Compound & Symmetry & Case & measured & Theory & Remark & Computed band gap [eV] \\
\hline
YO2 & #12 & (0 1 0) face, 9.3 Å thin film & - & r2SCAN meta-GGA & - & 3.19 \\
CaGe2 (calcium digermanide) & - & (11-20) film, ca. 10 Å thick, outermost calcium exchanged for barium & - & AM05 & - & 0.00 \\
Nb3B2 & #127 & - & band gap = 0 eV (metallic, no gap) & DFT (PBEsol) & - & 0.00 \\
CsNiCl3-type rubidium cobalt trichloride & - & (11-20) face, 13.8 Å thin film & - & DFT (PBEsol) & - & 0.00 \\
Zr3S2Se4 & #12 & sheet, 3L & - & rVV10 & - & 0.48 \\
Lu2Ge2O7 (lutetium digermanate) & #12 & - & - & DFT (PBEsol) & - & 3.74 \\
Ti3Cu2O & P4132 & - & - & BEEF-vdW & - & 0.00 \\
WMnFeAl & #216 & - & - & HSE06 hybrid DFT & doubtful & 0.25 \\
ferrous pseudobrookite (FeTi2O5) & - & (0 0 1) face, 15.0 Å thin film & - & HISS & - & 3.04 \\
ScHOSe & P21/m & - & - & HSE06 hybrid DFT & - & 2.33 \\
BaScSn & #129 & (1 0 0) face, 12.4 Å thin film & - & DFT (PBEsol) & - & 0.00 \\
MgPb3Te2SSe & P1 & - & - & Hartree-Fock & - & 5.12 \\
V5Cr4Zn & P4/mmm & (110) surface, 8.2 Å film & - & HISS & - & 0.00 \\
EuI2 (europium diiodide) & #62 & (0 0 1) face, 8.2 Å thin film & - & HSE06 hybrid DFT & - & 2.54 \\
MoSi2 (moly disilicide) & - & (001) film, ca. 8 Å thick, outermost silicon exchanged for aluminum & - & DFT (PBEsol) & - & 0.00 \\
Ti4IrCu & - & (110) film, ca. 8 Å thick, outermost copper exchanged for gold & - & HISS & - & 0.00 \\
monoclinic aluminium niobate & - & (1 1 0) face, 10.7 Å thin film & - & SCAN & - & 3.85 \\
TaMo2C & - & (11-20) film, approximately 8 Å thick, indexed in the ordered unit cell, with Cr on the outermost Mo sites & - & HSE06 hybrid DFT & - & 0.00 \\
ordered Zr0.5Ti0.5Si2 & #2 & (0 1 0) face, 5.0 Å thin film & - & HSEsol & - & 0.00 \\
UIr2Ge2 & #129 & - & - & r2SCAN meta-GGA & not the ground state & 0.00 \\
MnPt2Se6 & #12 & - & - & HSE06 hybrid DFT & - & 0.00 \\
Al2GaN3 & #71 & - & Al2GaN3 (alloy, P63mc): band gap = 4.87 eV (film, optical transmittance and reflectance) & HSE06 hybrid DFT & - & 4.12 \\
Pu (plutonium) & #70 & (0 1 0) face, 4.1 Å thin film & bulk Pu (γ, orthorhombic, Fddd): band gap = 0 eV (metallic, no gap) & r2SCAN meta-GGA & - & 0.00 \\
Pb3SSe2 & #11 & - & - & HSE06 hybrid DFT & - & 0.83 \\
AgCd2GaSe4 & #8 & (0 1 0) face, 4.2 Å thin film & bulk AgCd2GaSe4 (phase not stated): band gap = 1.74 eV (77 K, approximate value) & HSE06 hybrid DFT & - & 2.70 \\
CsBr3 (caesium tribromide) & #62 & (0 1 0) face, 9.8 Å thin film & - & HSE06 hybrid DFT & - & 3.39 \\
Cu2O3 & Fdd2 & (110) surface, 11.2 Å film & - & HSE06 hybrid DFT & - & 0.87 \\
SrCaHgAs2 & #36 & - & - & WC & doubtful: the gap is so narrow that the bands may be crossed or inverted & 0.13 \\
Hf4InC2Sb & - & (11-20) film, approximately 8 Å thick, indexed in the ordered unit cell, with P on the outermost Sb sites & - & HSE06 hybrid DFT & - & 0.00 \\
Co5Ni & #189 & (10-10) face, 11.1 Å thin film & - & HSE06 hybrid DFT & - & 0.00 \\
Mg2Zn3Ga4 & #69 & (1 1 0) face, 8.8 Å thin film & - & HISS & - & 0.00 \\
TaRu2Ge & - & (100) film, about 8 Å thick (on the ordered crystal's own axes), with Cu for the outermost Ru & - & HSE12 & - & 0.00 \\